{"compound": "NbRuSi2", "space_group": "P4/nmm", "method": "HSE12s", "calculated electronic band gap [eV]": 0.00}
{"compound": "HgZnSeS", "space_group": "Cc", "system": "-2.4% uniaxial strain along [010]", "method": "DSH", "calculated electronic band gap [eV]": 1.56}
{"compound": "isoferroplatinum (FePt₃)", "system": "+1.6% biaxial strain in the (001) plane", "method": "HSE06", "remark": "not the ground state", "calculated electronic band gap [eV]": 0.00}
{"compound": "Li₃NbO₄", "space_group": "I4/mmm", "system": "at 3 GPa", "method": "HISS+SOC", "calculated electronic band gap [eV]": 3.31}
{"compound": "Al3InGa2As2P4", "space_group": "C2", "method": "HSE06", "calculated electronic band gap [eV]": 2.15}
{"compound": "ordered In₀.₄Al₀.₆Sb", "space_group": "R3̄m", "method": "HISS", "calculated electronic band gap [eV]": 0.00}
{"compound": "cubic diamond (C)", "system": "+2.4% uniaxial strain along [111]", "experiment": "unstrained C (diamond, Fd-3m): band gap 5.47 eV", "method": "DD-r2SCANH", "calculated electronic band gap [eV]": 5.50}
{"compound": "TaW2Mo5", "space_group": "I4/mmm", "method": "HISS", "calculated electronic band gap [eV]": 0.00}
{"compound": "Sr2CaSnTeSe3", "space_group": "Pm", "method": "HISS", "calculated electronic band gap [eV]": 2.53}
{"compound": "I₃NbO", "space_group": "C2/m", "method": "r2SCAN+D3(BJ)-ATM", "calculated electronic band gap [eV]": 0.82}
{"compound": "wurtzite InP", "system": "+1.5% uniaxial strain along [1-100], other dimensions held", "experiment": "InP (P63mc): band gap 1.42 eV (nanostructure, 300 K, photoluminescence)", "method": "r2SCAN0", "calculated electronic band gap [eV]": 2.34}
{"compound": "Hg₃MgS₅SeZn₂", "space_group": "Cm", "method": "r2SCAN", "calculated electronic band gap [eV]": 0.81}
{"compound": "AgLaZn₂", "space_group": "R3m", "method": "HSE12s", "calculated electronic band gap [eV]": 0.00}
{"compound": "YLu2F3Br6", "space_group": "C2/m", "system": "-1% uniaxial strain along [001]", "method": "CAM-B3LYP+SOC", "calculated electronic band gap [eV]": 7.74}
{"compound": "AlMo₂Ru", "space_group": "P4mm", "system": "on the lattice of Mo2RuCu", "method": "TM", "calculated electronic band gap [eV]": 0.00}
{"compound": "Na₂O₂Zn", "space_group": "I4/mmm", "method": "PBEsol+D3(BJ)", "calculated electronic band gap [eV]": 1.68}
{"compound": "YZn2Si2", "space_group": "C2/m", "system": "on the lattice of YAl2Si2", "method": "HSE06", "calculated electronic band gap [eV]": 0.00}
{"compound": "AlCoPt₂", "space_group": "P4/mmm", "method": "HSE12", "calculated electronic band gap [eV]": 0.00}
{"compound": "HfSSe₃Sn", "space_group": "P3m1", "system": "at 1 GPa", "method": "CAM-B3LYP", "calculated electronic band gap [eV]": 3.47}
{"compound": "CSn₇", "space_group": "Pm", "system": "+5.4% shear strain between [001] and [010]", "method": "PBEsol", "calculated electronic band gap [eV]": 0.00}
{"compound": "Ruddlesden-Popper Ba₂O₄Zr", "space_group": "I4/mmm", "system": "-4.5% biaxial strain in the (001) plane, other dimensions held", "method": "HSE06", "calculated electronic band gap [eV]": 4.78}
{"compound": "AuCoK₂O₄", "space_group": "Pm", "method": "LC-ωPBE", "calculated electronic band gap [eV]": 9.43}
{"compound": "AlNbPd₂", "space_group": "P4/mmm", "system": "at 2 GPa", "method": "r2SCAN", "calculated electronic band gap [eV]": 0.00}
{"compound": "NaAg3SiSe4", "space_group": "P-43m", "system": "on the lattice of NaAg3TiSe4", "method": "LDA", "remark": "doubtful: the gap is so narrow that the bands may be crossed or inverted", "calculated electronic band gap [eV]": 0.13}
{"compound": "KPbIrH6", "space_group": "F-43m", "method": "r2SCAN+rVV10", "calculated electronic band gap [eV]": 2.38}
{"compound": "CdSeSnTe", "space_group": "Pmc2₁", "method": "HSEsol", "calculated electronic band gap [eV]": 0.00}
{"compound": "ordered Cd₀.₅Zn₀.₅S", "space_group": "P4̄m2", "system": "-0.8% uniaxial strain along [001]", "method": "AM05", "calculated electronic band gap [eV]": 1.42}
{"compound": "KLiSe", "space_group": "P4/nmm", "method": "SCAN", "calculated electronic band gap [eV]": 3.21}
{"compound": "O₆SbTeTl", "space_group": "P312", "system": "+1% biaxial strain in the (0001) plane", "method": "HSE06", "calculated electronic band gap [eV]": 2.66}
{"compound": "HgMn₃S₃Te", "space_group": "Pmm2", "method": "HSE06", "remark": "not the ground state", "calculated electronic band gap [eV]": 1.14}
{"compound": "monoclinic BaBiO3", "space_group": "C2/m", "method": "HSE06", "calculated electronic band gap [eV]": 0.92}
{"compound": "Ag₂O₆PV", "space_group": "C2/m", "method": "HSE06", "calculated electronic band gap [eV]": 3.26}